Formula  Space group  Case  Method  Remark  Result  experiment
CsCl-type cesium hydride  -  [110]–[001] shear strain: +1.5%  MACE-MPA-0 (machine-learned potential)  -  strain energy 0.109 meV/atom; σ_shear 0.081 GPa  -
Si4GeC2Sn  Pm  (100) plane strained biaxially by +4.5%, remaining dimensions unchanged  PBE  -  N(E) within ~0.2 eV of EF 0.240 states/eV per atom  -
In2ScAlN4  Pm  -  PBEsol  doubtful  mean electronic dielectric constant ε∞ 7.038  -
cesium aluminate (CsAlO2)  Fd-3m  -  PBE  doubtful  hole effective mass mh* harmonically averaged over directions 1.693 m₀  -
SnGeSeTe  -  sheet, uniaxial strain of +0.8% in the sheet plane, transverse to the shortest primitive vector  LDA  -  in-plane strain perpendicular to the loading direction -0.391 %  -
TiV4Si3  I4/mcm  +2.4% biaxial strain in the (001) plane  r²SCAN  doubtful: the average over energy may be far from the value at the Fermi level itself, and can even change the other way  N(E) within ~0.4 eV of EF 0.744 states/eV per atom  -
BaSrHfPbO6  F-43m  -  r²SCAN  -  volume per atom 14.8 Å3/atom  -
MgSn2ZnO4  Pmmm  lattice parameters set to MgCd2ZnO4 values  r²SCAN  -  average nearest-neighbour interatomic distance 2.211 Å; Sn-site bond length averaged over the 6 nearest neighbours 2.271 Å  -
HfSnO4  Cmmm  (001) plane strained biaxially by +3%, remaining dimensions unchanged  HSE06  -  theoretical bandgap 3.40 eV  -
SbAlPAs  R3m  -  r²SCAN  -  mass per unit volume 3.938 g/cm3; average nearest-neighbour interatomic distance 2.503 Å; cell parameter a 3.921 Å; lattice parameter c 48.40 Å; Sb-site bond length averaged over the 4 nearest neighbours 2.856 Å  -
Hf3TiS8  I-42m  at 6 GPa  PBEsol  -  cell parameter a 5.999 Å; lattice parameter c 12.38 Å; mass per unit volume 6.258 g/cm3; average nearest-neighbour interatomic distance 2.400 Å; shortest Hf–neighbor distance in the first coordination shell 2.460 Å; distance from hafnium to the furthest atom in its first coordination sphere 2.603 Å  -
Ni2GeSi  Pmn21  under biaxial strain of +2% in the (001) plane  PBEsol  -  N(E) within ~0.2 eV of EF 0.266 states/eV per atom; direction-averaged in-plane stress σip (positive for tension) 4.636 GPa  -
cubic strontium manganite  -  at a pressure of 4.5 GPa  PBEsol  -  bulk modulus B 208 GPa  SrMnO3 (6-layer polytype, P63/mmc) at ambient pressure: bulk modulus = 143.7 GPa (powder, synchrotron XRD in diamond anvil cell)
AgSn  P63/mmc  -  r²SCAN  doubtful  mean Fermi velocity ⟨vF⟩ 11.28 10⁵ m/s  -
Hg5S3Se2  R3m  -  Stillinger-Weber (force field)  -  G_VRH 21.82 GPa; isotropic Young's modulus in the Voigt–Reuss–Hill (VRH) scheme 58.50 GPa; single-crystal elastic constant C11 92.29 GPa; single-crystal elastic constant C12 48.20 GPa; single-crystal elastic constant C13 43.41 GPa; single-crystal elastic constant C33 96.13 GPa  -
Si5CGe4  R3m  -  PBE  -  N(E) within ~0.2 eV of EF 0.082 states/eV per atom  -